Simulation summary

formula, space group, case, experiment, functional, remark, result
Ir3PdFe3, R3, -, -, PET-OMat-S (machine-learned potential), -, bulk elastic modulus 191 GPa
RuAl2, P4/mmm, -, -, PW91, -, density of states within about 0.2 eV of the Fermi energy 0.362 states/eV per atom; average Fermi velocity 8.299 10⁵ m/s
InGa2N3, R3, "+2.4% biaxial strain in the (0001) plane, other dimensions held", -, DFT (PBE), -, mean nearest-neighbor separation 2.028 Å; smallest first-neighbour distance of gallium 1.973 Å; longest Ga bond length in the first coordination shell 2.086 Å
PbCNi3, Pm-3m, on the lattice of MgCNi3, -, DFT (PBEsol), -, net spin moment 0.0 Bohr magnetons per atom
manganese palladium telluride (MnPdTe2), P-3m1, -, -, DFT (PBE), -, net spin moment 0.9 Bohr magnetons per atom
SnSi5, P3m1, -, -, RPBE, -, computed band gap 0.2 eV
gallium aluminum arsenide (Ga2AlAs3), P3m1, -, -, PBE+D3, -, mean atomic volume 23 Å³/atom
thallium bismuth molybdenum oxide (TlBiMo2O6), Pmm2, -, -, rev-vdW-DF2, -, density of states within about 0.2 eV of the Fermi energy 0.333 states/eV per atom
Ag2CaNI, P4/mmm, -, -, PET-MAD-S 1.6 (machine-learned potential), -, bulk elastic modulus 62 GPa
Mo2GeSn, P3m1, -, -, revPBE, -, density of states within about 0.2 eV of the Fermi energy 0.413 states/eV per atom; average Fermi velocity 3.450 10⁵ m/s
tungsten rhenium sulfide (WReS4), P-6m2, -, -, DFT-LDA, -, density of states within about 0.2 eV of the Fermi energy 0.623 states/eV per atom; maximum site-projected spin moment 0.000 Bohr magnetons
Rh, -, at 3 GPa, Rh (Fm-3m) at ambient pressure: volume 13.75 Å³/atom (diffraction), PET-OMAD-S (machine-learned potential), -, mean atomic volume 13 Å³/atom
strontium titanium tin sulfide (Sr2TiSnS6), P-3m1, -, -, mBJ, -, harmonic mean of the directional hole effective masses 0.628 m_e
lead calcium titanium oxide (PbCaTi2O6), Pmm2, -, -, MACE-MPA-0 (machine-learned potential), doubtful: it relaxed to a cell whose proportions differ from the given one's by over 8%; without LO-TO splitting, maximum zone-center phonon frequency (no LO-TO splitting) 772 1/cm
strontium samarium manganese oxide (SrSm3Mn4O12), Pm, -, -, PBE+U, -, unit cell dimension a 5.451 Å; lattice parameter b 7.730 Å; length of lattice vector c 5.667 Å; conventional unit cell angle β 90.90 degrees
In2AlAsSb2, F222, +3% biaxial strain in the (001) plane, -, PET-OMat-S (machine-learned potential), -, total energy per atom referenced to zero strain 11.46 meV/atom; half-trace of the in-plane stress tensor (compression negative) 2.356 GPa